{"compound": "diamond-structure lead", "space_group": "Fd-3m", "method": "r2SCAN meta-GGA", "c44 [GPa]": 13.81, "ν (Hill average)": 0.355, "polycrystalline P-wave velocity [km s⁻¹]": 2.281, "transverse acoustic velocity v_T in polycrystalline form [km s⁻¹]": 1.081, "Debye temperature from elastic constants [K]": 104.5, "lab value": "Pb (Fm-3m): longitudinal speed of sound = 2.16 km/s (polycrystal, 295 K), transverse speed of sound = 0.7 km/s (isotropic); Pb (fcc, Fm-3m): Poisson's ratio = 0.44; Pb (phase not stated): Debye temperature = 88 K (14 to 573 K, calorimetric, mean value fitted over temperature range)"}
{"compound": "cubic PtMg2", "space_group": "Fm-3m", "method": "DFT (PBE)", "c44 [GPa]": 23.01, "ν (Hill average)": 0.336, "polycrystalline P-wave velocity [km s⁻¹]": 3.990, "transverse acoustic velocity v_T in polycrystalline form [km s⁻¹]": 1.984, "Debye temperature from elastic constants [K]": 241.7}
{"compound": "cubic HgAg3", "space_group": "Pm-3m", "system": "at the lattice parameters of HgTi3", "method": "DFT-LDA", "c44 [GPa]": 56.57, "ν (Hill average)": 0.392, "polycrystalline P-wave velocity [km s⁻¹]": 3.921, "transverse acoustic velocity v_T in polycrystalline form [km s⁻¹]": 1.651, "Debye temperature from elastic constants [K]": 218.6}
{"compound": "tetragonal TiWCu2", "space_group": "P4/mmm", "method": "MACE-MPA-0 (machine-learned potential)", "c44 [GPa]": 98.37, "ν (Hill average)": 0.332, "polycrystalline P-wave velocity [km s⁻¹]": 4.660, "transverse acoustic velocity v_T in polycrystalline form [km s⁻¹]": 2.335, "Debye temperature from elastic constants [K]": 321.4}